## Ge$_3$N$_8$SiSn$_2$ (space group Pm)
DFT (PBEsol) results
crystallographic density D$_x$: 5.290 g/cm³
nearest-neighbor distance averaged over all atoms: 1.836 Å
lattice constant a: 8.175 Å
lattice constant b: 3.156 Å
cell parameter along the c axis: 8.254 Å
cell angle beta (conventional cell): 118.6 °

## AgCl$_5$Li$_4$ (space group R$\bar{3}$m)
hybrid DFT (HSE06) results
theoretical largest eigenvalue gap in the neighborhood of the Fermi level: 4.794 eV
theoretical energy gap between occupied and unoccupied states: 4.794 eV

## α-GeSe (space group Pnma), two-dimensional crystal, 1L
hybrid DFT (HSE06) results
ionisation energy: 4.7 eV
expt.: GeSe (orthorhombic (GeS-type, Pnma)): ionisation energy = 5.47 eV (photoemission)

## AgCuIn$_4$, (100) thin film, ca. 10 Å thick
PW91 results
remark: doubtful
electronic density of states near the Fermi level (within about 0.2 eV): 0.490 states/eV per atom

## AuInSeTe (space group R3m), (11-20) surface, 9.1 Å film
PBEsol+D3(BJ) results
ionisation energy: 5.3 eV

## Ge3Si2C (space group P3m1), neutral Ge vacancy (next to 3 Ge and 1 Si), 24-atom cell, from the pure elements
DFT-LDA results
formation energy: 1.4 eV

## beta-GaS (space group P63/mmc), sheet, 1 layer
HSE06@PBE results
theoretical minimum direct band gap: 3.605 eV
expt.: bulk GaS (hexagonal, P63/mmc): smallest direct gap = 3.05 eV

## Ge$_2$N$_4$Si (space group P2$_1$/m), neutral Si-on-Ge antisite (site 1 of 2), 28-atom simulation cell, with respect to the elemental phases
SevenNet-0 (machine-learned potential) results
formation energy: -2.4 eV

## Si2SnGe (space group P4/mmm), (110) surface, 13.6 Å film
DFT (PBE) results
surface energy: 0.4 J/m^2

## SnGe (space group I-4m2)
rVV10 results
volume per atom: 31 Å^3/atom

## Al$_4$Ba (space group I4/mmm), (100) surface plane, 11.3 Å thick
DFT (PBEsol) results
remark: doubtful
electronic density of states near the Fermi level (within about 0.2 eV): 0.436 states/eV per atom

## RhO2 (space group P42/mnm), (110) surface, 6.3 Å film
optB88-vdW results
surface energy: 1.5 J/m^2

## B$_2$O$_6$ScY (space group R$\bar{3}$), neutral Y monovacancy, 40-atom supercell
DFT (PBE) results
net spin magnetisation per cell: 3 μ_B
largest single-site spin moment (m$_{max}$): 0.193 μ_B

## spinel Ga$_2$O$_4$Zn (space group Fd$\bar{3}$m)
GFN1-xTB (tight binding) results
volume per atom: 12 Å^3/atom

## SrTiO3 (space group P4/mmm), V substituting for Ti, under +1.5% of biaxial strain in the (001) plane, 25% V
BLYP results
net spin magnetisation per cell: 1 μ_B
largest single-site spin moment (m$_{max}$): 0.715 μ_B

## Al$_2$CoCuRu$_2$ (space group Cmmm), (100) surface plane, 6.2 Å thick
MACE-MPA-0 (machine-learned potential) results
surface energy: 2.2 J/m^2

## MoNbS4 (space group P-6m2), neutral S vacancy (next to 3 Nb), 24-atom cell
PBE+D3(BJ) results
electronic density of states near the Fermi level (within about 0.4 eV): 0.273 states/eV per atom

## CdSnIBr3 (space group Cm)
DFT-LDA results
electron band mass: 0.54 m₀

## Al$_4$LaO$_{12}$Y$_3$ (space group Im$\bar{3}$m)
DFT (PBEsol) results
volume per atom: 10 Å^3/atom

## GeSi$_3$Sn$_2$ (space group P3m1), (11$\bar{2}$0) surface plane, H-passivated thin film, t = 8.2 Å
WC results
EA: 3.4 eV

## BaF$_6$Pb (space group R$\bar{3}$m), neutral Pb interstitial, referenced to the elemental phases, 24 atoms per supercell, biaxial ε$_∥$ = +1.6% in (0001)
RPBE results
remark: doubtful: it includes the strain energy of another functional's geometry
formation energy: -1.0 eV

## MoS2, In substituting for Mo in a sheet, 1 in 12
hybrid DFT (HSE06) results
remark: doubtful: the step to a band edge, which was taken from another method's bands, may not hold here
ionisation energy: 6.2 eV

## ordered Ga$_{0.5}$Al$_{0.5}$As, (11$\bar{2}$0) thin film, roughly 8 Å in thickness, a {110} face of the cubic parent, outermost arsenic substituted with antimony
HSE06@PBE results
ionisation energy: 4.9 eV

## Al$_2$InO$_8$ScZn$_2$ (space group C2/m)
DFT (PBEsol) results
harmonic average of the effective mass of holes over crystal directions: 1.521 m₀
isotropic shear modulus μ (Hill approximation): 81.11 GPa
Young's modulus (Voigt–Reuss–Hill average): 210.0 GPa
maximum zone-centre vibrational frequency of the computational cell: 661.7 cm⁻¹
mixing energy relative to ZnScAlO$_4$ and ZnInAlO$_4$ in the Imma structure: 6.574 meV/atom
VRH Poisson's ratio: 0.295